Computed values

With PBE+D3(BJ), we obtain for 1T-tin(IV) sulfide (at 1 GPa) a cell parameter a of 3.655 Å, a c of 5.642 Å, a calculated density of 4.651 g/cm3, a mean nearest-neighbor separation of 2.576 Å, a shortest Sn–X distance (X in the first shell) of 2.576 Å and a maximum distance from Sn to its first-shell neighbors of 2.576 Å. Measurements on SnS2 (1T layered, P-3m1) at ambient pressure find a = 3.65, c = 5.9 Å. Measurements on SnS2 (berndtite (beta), P-3m1) at ambient pressure find a density of 4.46 g/cm³.

Calculations on 3R-copper scandium oxide with PET-OMAD-S (machine-learned potential) (remark: without LO-TO splitting) yield a highest-frequency Γ mode without LO–TO splitting of 687 1/cm.

Calculations on C2 Hf1 Si1 (space group R3m) (+0.5% biaxial strain in the (0001) plane) with PBEsol yield a mean atomic volume of 13.1 Å3/atom.

With GW (G0W0@LDA), we obtain for wurtzite boron monophosphide a calculated minimum direct band gap of 3.622 eV. Measurements on BP (F-43m) find a smallest direct gap of 4.25 eV (film, photo- and electroreflectance).

Calculations on pyrite iron disulphide (at 20 GPa) with PBEsol yield a mean atomic volume of 11.5 Å3/atom. As measured, FeS2 (Pa-3) at ambient pressure has a volume of 13.25 Å³/atom (295 K, diffraction).

With r2SCAN, we obtain for HfTaNbN3 (space group I4mm) a calculated band gap of 0.00 eV.

With WC, we obtain for TiTaCu2 (space group P4/mmm) (on the lattice of TiTaRu2) an average DOS within approximately ±0.2 eV of the Fermi level of 1.058 states/eV per atom, an avg. Fermi velocity v_F of 1.994 10⁵ m/s, a spin polarization P close to the Fermi level of -3.37 % and a largest single-site spin moment (m_max) of 0.250 Bohr magnetons.

Calculations on 15R-SiC (space group R3m) with PET-MAD-S 1.6+D3(BJ) (machine-learned potential) yield an E_f of -0.36 eV per atom. Measurements on it find a formation enthalpy of -65.6 kJ/mol (15R, 298 K).

With PBEsol+D3(BJ), we obtain for Ga1 In1 Li2 Te4 (space group I-4) an average electron effective mass of 0.21 m_0.

Calculations on Nb1 Ni1 Ru1 Si2 (space group I-4m2) (on the lattice of ZrRuNiSi2) with PBEsol yield a mean nearest-neighbor separation of 2.435 Å and a mean distance d_avg of the 16 nearest atoms from the Nb site of 3.023 Å.

Calculations on Ga1 N3 Sc2 (space group Immm) (on the lattice of Sc2InN3) with PBE yield a calculated band gap of 0.87 eV.

Calculations on Pt (space group Fm-3m) (-2.4% uniaxial strain along [110], other dimensions held) with PET-OMat-S (machine-learned potential) yield an elastic strain energy of 10.04 meV per atom and a uniaxial tensile stress (negative in compression) of -8.480 GPa.

Calculations on hcp osmium (at 3 GPa) with PBEsol yield a mean atomic volume of 13.8 Å3/atom. Experiment gives Os (P63/mmc) at ambient pressure a volume of 13.99 Å³/atom (diffraction).

Calculations on ordered In0.5Ga0.5N (space group P-4m2) (+2.4% uniaxial strain along [001]) with GFN1-xTB (tight binding) yield an elastic strain energy of 1.822 meV per atom and a uniaxial tensile stress (negative in compression) of 1.673 GPa.

With r2SCAN, we obtain for zinc-blende AlP (space group F-43m) (+2% biaxial strain in the (001) plane, other dimensions held) a calculated band gap of 1.86 eV. When unstrained AlP (F-43m) is measured, the band gap is 2.45 eV (300 K).

With GLLB-SC, we obtain for NaCl-type caesium fluoride (-2% biaxial strain in the (001) plane) a directional harmonic mean hole mass ⟨1/m_h*⟩⁻¹ of 1.568 m_0.

Calculations on SrB6 (space group Pm-3m) with PBEsol yield a calculated density of 3.477 g/cm3, a mean nearest-neighbor separation of 1.890 Å, a cell parameter a of 4.176 Å and a mean distance d_avg of the 24 nearest atoms from the Sr site of 3.072 Å. As measured, it has a density of 3.39 g/cm³ (288 K) and a = 4.198 Å (cubic).

With PBEsol, we obtain for GaF3 (gallium trifluoride) (space group R-3c) a mean atomic volume of 11.8 Å3/atom. When it is measured, the volume is 11.77 Å³/atom (293 K, diffraction).

With PBE, we obtain for hcp cadmium metal (remark: doubtful: the k-mesh, or the interpolation on it, may be too coarse) a mean atomic volume of 22.6 Å3/atom. Measurements on it find a volume of 21.59 Å³/atom (diffraction).

Calculations on sulvanite-type Cu3NbTe4 with PET-OMAD-S (machine-learned potential) yield a longitudinal sound velocity v_l (polycrystalline) of 2.988 km/s, a shear sound speed (polycrystalline) of 1.660 km/s and a Debye temperature (elastic) of 187.5 K.

Calculations on Ga2 Li1 Ru1 (space group Fm-3m) with LDA yield a mean atomic volume of 12.9 Å3/atom. When it is measured, the volume is 14.03 Å³/atom (diffraction).

Calculations on D022 NbGa3 (+1.5% biaxial strain in the (001) plane) with PBEsol yield a perpendicular strain ε_⊥ along the (001) normal of -0.634 %.

With PBEsol, we obtain for Ag1 Br2 K1 (space group P4/mmm) a mean atomic volume of 28.0 Å3/atom.

With PBEsol, we obtain for antifluorite disodium telluride an average electron effective mass of 0.21 m_0.

Calculations on B1 thallous chloride with LDA yield a Poisson's ratio from the Hill-averaged bulk and shear moduli of 0.370. As measured, TlCl (CsCl type, Pm-3m) has a Poisson's ratio of 0.33 (300 K, Hill average from single-crystal constants, ultrasonic pulse).

Calculations on F1 I3 Rb4 (space group Pm-3m) with PBEsol yield a mean atomic volume of 44.5 Å3/atom.

Calculations on Pt2Si (diplatinum silicide) (space group I4/mmm) (+2.25% shear strain between [100] and [001]) with PBEsol (remark: doubtful: the differences between the cells may be largely numerical noise or rounding) yield an intrinsic resistivity at 300 K of 4.2 uOhm cm. When Pt2Si (I4/mmm) is measured, the resistivity is 35.2 μΩ cm (film, 295 K, four-point probe).

With PBE, we obtain for Al1 Ga2 N3 (space group P3m1) (+3% biaxial strain in the (0001) plane) a directional harmonic mean hole mass ⟨1/m_h*⟩⁻¹ of 0.440 m_0, an elastic strain energy of 25.12 meV per atom and a mean in-plane stress (negative in compression) of 11.51 GPa.

With PBEsol, we obtain for MgAgSb (magnesium silver antimonide) (space group F-43m) (at 6 GPa) a Poisson's ratio from the Hill-averaged bulk and shear moduli of 0.375, a longitudinal sound velocity v_l (polycrystalline) of 4.396 km/s, a shear sound speed (polycrystalline) of 1.967 km/s, a Debye temperature (elastic) of 239.7 K and an avg. Fermi velocity v_F of 7.606 10⁵ m/s. In experiments on MgAgSb (I-4c2) at ambient pressure, the longitudinal speed of sound is 3.36 km/s and the transverse speed of sound is 1.715 km/s.

With r2SCAN, we obtain for Al3 Co1 Cu1 (space group P3m1) a product of resistivity and electron mean free path in the ab plane of 13.06 10⁻¹⁶ Ω m², a c-axis resistivity–mean free path product of 24.75 10⁻¹⁶ Ω m², a Poisson's ratio from the Hill-averaged bulk and shear moduli of 0.220, a longitudinal sound velocity v_l (polycrystalline) of 7.323 km/s, a shear sound speed (polycrystalline) of 4.389 km/s and a Debye temperature (elastic) of 601.8 K.

With vdW-DF2, we obtain for BaPd (space group Cmcm) a calculated band gap of 0.00 eV.

Calculations on ordered Ga0.25Al0.75N (space group I-42m) (-3% biaxial strain in the (100) plane) with PBE (remark: doubtful) yield a directional harmonic mean hole mass ⟨1/m_h*⟩⁻¹ of 0.631 m_0.